DFT results

LiGaS2 (space group I-42d) was studied in WC, where its mean atomic volume equals 20 A^3/atom. In the lab, LiGaS2 (Pna21) shows a volume of 19.90 Å³/atom (diffraction).

Within PBEsol, Ag2SnTe3 (space group Cmc21) is found to have a mean atomic volume of 32 A^3/atom.